Computed values

Formula; Space group; System; measured; Functional; Remark; Highest zone-center phonon [cm⁻¹]
VCuSn2; P4/mmm; -; -; PET-OMat-S (machine-learned potential); "not the ground state; without LO-TO splitting"; 214
C14H14N4O4; P-1; at a pressure of 1 GPa; -; r²SCAN+D3(BJ); without LO-TO splitting; 3229
BAl3P3As; P3m1; -; -; PBEsol+D3(BJ); without LO-TO splitting; 695
MoRu4Al3; P4/mmm; -; -; HSE06 hybrid DFT; without LO-TO splitting; 389
Nb7Ru; I4/mmm; -; -; DFT (PBEsol); without LO-TO splitting; 248
BaAg2TiSSe3; Cm; -; -; MACE-MPA-0 (machine-learned potential); without LO-TO splitting; 365
TiZrCN; P4/mmm; -; -; DFT (PBEsol); without LO-TO splitting; 645
SnS2; -; sheet; -; CHGNet 0.3.0 (machine-learned potential); without LO-TO splitting; 256
FeSiAl; I4mm; -; -; DFT (PBEsol); without LO-TO splitting; 492
SrPdBr6; R-3; -; -; DFT (PBEsol); without LO-TO splitting; 248
Ag3VF7; Cm; -; -; PET-OMat-S (machine-learned potential); without LO-TO splitting; 579
PdS; P6_3/mmc; under biaxial strain of -2% in the (0001) plane; unstrained PdS (tetragonal PdS, P42/m): highest zone-centre phonon 400.1 cm⁻¹ (ceramic, 10 K, Raman scattering); r2SCAN meta-GGA; without LO-TO splitting; 224